First-principles data

HSEsol gives TlY2CuO4 (thallium yttrium copper oxide) in #164 a volume of 15.6 Å3/atom.

r2SCAN gives intermetallic Ca2Pd7Al in #123 a volume of 16.5 Å3/atom.

r2SCAN gives ZnB4N4 in P-3m1 a volume of 10.5 Å3/atom.

r2SCAN+rVV10 predicts that NbReO6 (niobium rhenium oxide) in #11 has a volume of 13.2 Å3/atom.

r2SCAN predicts that CaSn3Te4 (calcium tin telluride) in #214 has a volume of 32.7 Å3/atom.

r2SCAN predicts that intermetallic TaNi13Pd2Al4 in #12 has a volume of 11.7 Å3/atom.

r2SCANh gives Mg8Hg3TcTe12 in P1 a volume of 34.0 Å3/atom.

r2SCAN predicts that O12Si5Ti in #5 has a volume of 13.3 Å3/atom.

HSE06 predicts that MgRh2Ge2 (magnesium rhodium germanide) in #164 has a volume of 15.9 Å3/atom.

HSEsol gives Mg6Cd2InSe9 in P1 a volume of 26.8 Å3/atom.

r2SCAN predicts that Li16Ba6Pd7 in Fm-3m has a volume of 22.2 Å3/atom.

Measurements on Zr5Sn3C (P63/mcm) find a volume of 19.82 Å³/atom (diffraction). r2SCAN predicts that Zr5Sn3C (zirconium tin carbide) in #193 has a volume of 20.2 Å3/atom.

r2SCAN+rVV10 predicts that F8Ge2Hf in #12 has a volume of 15.0 Å3/atom.

r2SCAN gives Ba5In3HfTa3O18 in P1 a volume of 14.2 Å3/atom.

r2SCAN gives Tm3B5O12 in Pmna a volume of 9.0 Å3/atom.

r2SCAN+U gives Ni9O14 (nickel oxide) in #5 a volume of 10.2 Å3/atom.

r2SCAN gives Hf6N2Po in #20 a volume of 18.1 Å3/atom.

r2SCAN+rVV10 gives KLa3In2Te3 (potassium lanthanum indium telluride) in #156 a volume of 34.4 Å3/atom.

PBEsol gives intermetallic PdPtCdSn in #63 a volume of 17.7 Å3/atom.

r2SCAN+rVV10 predicts that GeNb18S36Sc5 in #149 has a volume of 18.8 Å3/atom.

r2SCAN+rVV10 gives intermetallic W2CrZn3Al6 in #11 a volume of 14.4 Å3/atom.

r2SCAN predicts that Ca4GeSe5 in #11 has a volume of 25.7 Å3/atom.

r2SCAN predicts that SrPtO3 (strontium platinum oxide) in #148 has a volume of 14.1 Å3/atom.

r2SCAN+rVV10 predicts that B3S6Sb in #2 has a volume of 23.3 Å3/atom.

In the lab, TaPd2 (Immm) shows a volume of 15.36 Å³/atom (diffraction). r2SCAN predicts that intermetallic TaPd2 in #12 has a volume of 15.6 Å3/atom.

r2SCAN+rVV10 gives BrIMg4P2 in #121 a volume of 28.1 Å3/atom.

r2SCAN+rVV10 gives V3F14 (vanadium fluoride) in #14 a volume of 13.5 Å3/atom.

r2SCAN predicts that ScReN3 (scandium rhenium nitride) in #63 has a volume of 10.2 Å3/atom.

r2SCAN+U predicts that MgFe5V6O24 (magnesium iron vanadium oxide) in #1 has a volume of 13.0 Å3/atom.

B3LYP predicts that AlBi5O21Si5Ti in #1 (no spin) has a volume of 13.8 Å3/atom.

PBEsol predicts that B20 cobalt monosilicide has a volume of 10.5 Å3/atom.

r2SCAN+U predicts that Y2MnV2Si3O12 in I41/acd has a volume of 11.0 Å3/atom.